Calculated properties

crystal  symmetry  case  theory  remark  result  experiment
L21 Ti2FeAl  -  -  GGA-PBE  -  net magnetization 0.00 μ_B/atom  -
Cs2P4O11  C2  -  r²SCAN  -  r2SCAN electronic dielectric constant 2.21  -
ZrVF6  P4/mmm  -  r²SCAN+U  -  net magnetization 0.00 μ_B/atom  -
BaYCo4O7  Cm  -  r²SCAN+U  -  crystal density 5.38 g/cm^3  -
LiMnAs  P42/mmc  -  r²SCAN  -  calculated minimum direct energy gap 1.79 eV  -
rock-salt HfN  -  -  GGA-PBE  -  B0 265 GPa  bulk modulus 260 GPa
LiThNSe  R-3m  -  r²SCANh  -  calculated bandgap 2.70 eV  -
BaEuTe2  R-3m  -  GGA-PBE  -  V/N 39.4 Å³/atom  -
Sr2CoRuO6  Cmc21  -  r²SCAN+U  -  net magnetization 0.00 μ_B/atom  -
Rb5AuSn4  Cc  -  r²SCAN  -  net magnetization 0.00 μ_B/atom  -
KFe2F6  Imm2  -  HSE  -  redshift of the HSE06 gap Eg upon FM alignment of the moments 0.33 eV; HSE06 band gap in the ferromagnetic state 1.32 eV  -
Mg4MnO5  I4/m  double counting: following, kelvin: 600  PBEsol+DMFT at 600 K, paramagnetic  -  paramagnetic DFT+DMFT gap 4.1 eV; maximum single-axis long-lived local moment of the paramagnetic phase from DMFT 4.8 Bohr magnetons; maximum instantaneous local moment along a single axis (DMFT) 4.85 Bohr magnetons  -
LiCo2O4  Imma  -  r²SCAN+U  -  maximum on-site magnetic moment 2.78 Bohr magnetons; magnetisation μ0M 0.00 T; min(E_non-FM) − EFM -13.2 meV per magnetic atom  -
Sr3CoN3  P63/m  -  GGA-PBEsol  -  crystal density 4.78 g/cm^3; D(EF) 0.56 per eV per atom  -
SrGdPt8B2  P6/mmm  -  r²SCAN  -  maximum on-site magnetic moment 7.04 Bohr magnetons; magnetisation μ0M 0.42 T; absolute value of the spin polarization at EF 4 %; min(E_non-FM) − EFM 0.0 meV per magnetic atom  -
RuGa2  I4/mmm  -  r²SCAN  -  V/N 14.0 Å³/atom  -
V5F12  P2  transition: Curie  r²SCAN+U fit to orders, mean field  -  MFA Curie temperature from a fit to different magnetic orderings 336 K  -
Li2PdO2  Immm  -  r²SCANh  -  calculated bandgap 2.69 eV  -
V3CAs  Cmcm  -  r²SCAN  -  crystal density 6.65 g/cm^3; decomposition energy (negative if stable) 23 meV per atom; cohesive energy of the solid 5.50 eV per atom; D(EF) 0.66 per eV per atom  -
TiRh2Al2  P4/mmm  -  r²SCAN  -  net magnetization 0.00 μ_B/atom  -
B2CS  Pna21  -  r²SCAN  -  V/N 8.8 Å³/atom  -
Mg2NbNiB4  R-3m  -  r²SCAN  -  B0 151 GPa  -
ErSF  Pnma  -  GGA-PBE  4f moments left out  net magnetization 0.00 μ_B/atom  -
ZrFe4Si2  Pnnm  -  r²SCAN  -  enthalpy of formation -0.41 eV per atom  -
GeTa3Te6  Cmc21  -  GGA-PBE  -  V/N 29.0 Å³/atom  -
K4P2O7  P63/mmc  -  r²SCAN  -  V/N 17.4 Å³/atom  -
NbNi5Te2  I4/mmm  compare: mixture  RPBE against the same mixture  -  RPBE formation energy with respect to the mixture of competing phases 10 meV per atom  -
UNiSi3  Cmmm  -  r²SCAN  -  maximum on-site magnetic moment 2.15 Bohr magnetons; magnetisation μ0M 0.00 T; absolute value of the spin polarization at EF 0.0 %; min(E_non-FM) − EFM -42 meV per magnetic atom  -
CoF3  C2/m  -  r²SCAN+U  -  V/N 14.9 Å³/atom  CoF3 (R-3c): volume 12.09 Å³/atom (diffraction)
Cs2CeI6  P4/mnc  -  GGA-PBE  -  crystal density 4.20 g/cm^3; decomposition energy (negative if stable) -48 meV per atom; cohesive energy of the solid 2.92 eV per atom  -
SrZn5  P6/mmm  -  r²SCAN  -  crystal density 6.31 g/cm^3; decomposition energy (negative if stable) 27 meV per atom; cohesive energy of the solid 1.76 eV per atom; D(EF) 0.33 per eV per atom  -
Li3SrMnN3  R-3  -  r²SCAN  -  crystal density 3.67 g/cm^3; decomposition energy (negative if stable) -18 meV per atom; cohesive energy of the solid 3.78 eV per atom  -